Formula  Space group  Case  Method  Remark  Result  experiment
orthorhombic InGa₆As₅Sb₂  Imm2  at 4.5 GPa  r2SCAN+rVV10+SOC  -  cell volume per atom 23.5 Å³ per atom  -
tetragonal HfV₂InC  P4/mmm  -  r2SCAN  -  cell volume per atom 14.9 Å³ per atom  -
orthorhombic YRh₂Ga₂C  Fmmm  -  PBEsol  -  DOS within ~0.4 eV of EF 0.617 states/eV per atom; maximum phonon frequency at Γ (simulation cell) 839.4 1/cm  -
tetragonal MoPd₂  I4/mmm  -  TM  -  DOS within ~0.2 eV of EF 0.867 states/eV per atom; mean carrier speed at the Fermi energy 2.039 10⁵ m/s  -
TiTa3Nb2C6  P3m1  -  MACE-MPA-0 (machine-learned potential)  -  elastic stiffness c44 228.9 GPa; Poisson's ratio νH in the Hill approximation 0.252; longitudinal sound speed in the polycrystalline material 7.580 km/s; vt (polycrystal) 4.364 km/s; Debye temperature from elastic wave velocities 646.8 K  -
rhombohedral CsLaIn₂I₆  R3  +1.6% biaxial strain in the (0001) plane  r2SCAN  without LO-TO splitting  highest-frequency Γ mode without LO–TO splitting 124 1/cm  -
hexagonal RbCdP  P6₃/mmc  -  PBEsol+D3(BJ)  -  cell volume per atom 27.7 Å³ per atom  -
double perovskite Sr2AlTaO6  Fm-3m  at 8 GPa  DD-PBE0  -  theoretical lowest direct bandgap 5.800 eV  -
orthorhombic Li₃BiSe₄  Cmmm  -  rev-vdW-DF2  doubtful: it includes the strain energy of another functional's geometry  formation energy -0.70 eV/atom  -
orthorhombic LaYCu₂In₆  Amm2  -  HISS+SOC  -  cell volume per atom 23.2 Å³ per atom  -
monoclinic Cs₃Tl₂InO₆  C2/m  -  PBEsol  -  K0 83 GPa  -
rock-salt HfN  Fm-3m  +0.8% uniaxial strain along [111]  r2SCAN+SOC  -  cell volume per atom 11.6 Å³ per atom  unstrained HfN (Fm-3m): volume 11.53 Å³/atom (diffraction)
tetragonal Ta₃V₂  I4/mmm  -  r2SCAN  without LO-TO splitting  highest-frequency Γ mode without LO–TO splitting 231 1/cm  -
Sc2Rh2Zn  Immm  -  WC  doubtful: it includes the strain energy of another functional's geometry  formation energy -0.81 eV/atom  -
monoclinic Au₂ZnSiSe₂S₂  C2  -  DSH  -  theoretical lowest direct bandgap 2.320 eV  -
tetragonal ZrNbBi  I4/mmm  -  PBEsol  -  K0 118 GPa  -